compound	space group	system	method	remark	result	experiment
WZ AlAs(10-10) surface	-	7.0 Å thick film	DFT (PBE)	-	ionization potential 5.4 eV	AlAs (F-43m): ionisation energy = 6 eV
In₂AlP₃(100) surface	I-4m2	6.1 Å thick film	DFT (PBEsol)	-	mean distance to the nearest neighbour 2.449 Å; distance between the film's outermost nuclei 4.621 Å; shortest distance between two atoms 2.360 Å	-
bcc Ta(001) surface	-	16.6 Å thick film	DFT (PBE)	-	mean distance to the nearest neighbour 2.830 Å; distance between the film's outermost nuclei 14.64 Å; shortest distance between two atoms 2.765 Å	-
Sb₂Se₂Te	-	neutral selenium vacancy (6-fold site) in a sheet, -1.5% in-plane biaxial strain, 35-atom supercell, referenced to the pure elements	DFT (PBE)	-	defect formation energy 1.7 eV	-
ordered AlSb₀.₂₅As₀.₇₅	P-43m	substitutional tellurium impurity at the arsenic site, 1 out of 12	DFT (PBEsol)	doubtful	net spin moment of the cell 0.035 μB; largest spin moment on one atom 0.000 μB	-
Ir₃Co₃Al₂	P-6m2	substitutional nickel impurity at the cobalt site, 11.1% Ni doping	DFT (PBEsol)	doubtful	net spin moment of the cell 11.82 μB	-
W₂MoGeSi₅(010) surface	Cm	4.6 Å thick film	DFT (r2SCAN)	-	calculated band gap 0.0 eV	-
Cs6Cl5Br	Cmmm	-	PBEsol+D3(BJ)	-	bulk modulus 23 GPa	-
chalcopyrite AgAlS₂	-	-	DFT (PBE)	-	lattice constant a 5.739 Å; lattice constant c 10.50 Å	a = 5.7, c = 10.26 Å (chalcopyrite, 298 K)
ordered In₀.₈Ga₀.₂P	Cm	-	PBE+D3(BJ)	-	calculated widest gap near the Fermi level 0.612 eV; calculated gap between filled and empty levels 0.612 eV	In0.8Ga0.2P (alloy, F-43m): band gap = 1.54 eV (single crystal, 300 K, direct, absorption)
ordered In₀.₅Ga₀.₅N(11-20) surface	P3m1	5.0 Å thick film	DFT (PBEsol)	-	surface energy 1.5 J/m²	-
ordered SnSi₁.₅Ge₁.₅C(11-20) surface	R3m	3.7 Å thick film	DFT (r2SCAN)	-	surface energy 0.5 J/m²	-
AgCrSeTe(11-20) surface	R3m	3.8 Å thick film	DFT (LDA)	-	net moment 0.8 μB per atom	-
Ni₂In₃	P-3m1	-	DFT (PBE)	-	volume 18 Å³ per atom	volume = 17.65 Å³/atom (diffraction)
LaYAl₂O₆	Imm2	substitutional germanium impurity at the aluminum site, 1 out of 8	SevenNet-0 (machine-learned potential)	-	substitution energy 4.9 eV	-
InGaTe5	I-4	(100) surface, 7.9 Å film	DFT (PBEsol)	-	ionization potential 5.3 eV	-
In4Se3S	Pm-3m	-	r2SCAN+rVV10	-	density of states within about 0.4 eV of the Fermi level 0.429 states/eV per atom	-
LiCd	P4/mmm	-	rSCAN	-	bulk modulus 34 GPa	-
ordered Si₀.₅Ge₀.₂₅Sn₀.₂₅(11-20) surface	P3m1	H-terminated 6.1 Å slab	DFT (LDA)	-	ionization potential 5.2 eV	-
Co₃NiSi₈	Pmmm	neutral cobalt vacancy (site 1 of 2), relative to the pure elements, supercell of 24 atoms	DFT (r2SCAN)	doubtful: it includes the strain energy of another functional's geometry	defect formation energy 2.6 eV	-
In₂AlAs₃	Cm	substitutional mercury impurity at the aluminum site, 1 out of 5	revPBE+D3(BJ)	doubtful: it includes the strain energy of another functional's geometry	substitution energy 1.7 eV	-
CuAgCr₂Ti₂S₈	Imm2	-	DFT (r2SCAN)	-	energy of formation -1.1 eV per atom	-
ThRh₂(10-10) surface	P6₃/mmc	12.1 Å thick film	DFT (PBEsol)	-	surface energy 1.8 J/m²	-
ε-HfH₂	I4/mmm	neutral hydrogen vacancy, 48-atom cell, H-rich growth conditions	rSCAN	doubtful: it includes the strain energy of another functional's geometry	defect formation energy 0.7 eV	-
GeBi₂Te₄	R-3m	substitutional bromine impurity at the tellurium site (3-fold site), 1 out of 16	rev-vdW-DF2	-	substitution energy -0.3 eV	-
K2HgO2	I4/mmm	(100) surface, 7.8 Å film	BLYP	-	ionization potential 2.1 eV	-
HfSSe	-	neutral hafnium vacancy (next to 1 S and 5 Se) in a sheet, 27 atoms/cell	DFT (PBE)	doubtful	ionization potential 6.2 eV	-
rocksalt ZrC(001) surface	-	18.7 Å thick film	PET-MAD-S 1.6 (machine-learned potential)	-	surface energy 1.8 J/m²	ZrC (Fm-3m): mean surface energy = 0.9 J/m²
KRbNO₈Br	F222	-	vdW-DF	-	volume 17 Å³ per atom	-
Tl₃AsSe₃	R3m	-	WC	-	volume 28 Å³ per atom	volume = 28.50 Å³/atom (diffraction)
In₂Al₅AsP₆	Cm	-	DFT (PBEsol)	-	density 3.362 g/cm³; mean distance to the nearest neighbour 2.393 Å; lattice constant a 17.27 Å; lattice constant b 3.969 Å; lattice constant c 9.715 Å; β of the conventional cell 112.0 °	-
ordered In₀.₅Al₀.₅P₀.₅Sb₀.₅	P3m1	neutral phosphorus antisite on the aluminum site, 36 atoms/cell	DFT (r2SCAN)	doubtful	net spin moment of the cell 0.249 μB; largest spin moment on one atom 0.024 μB	-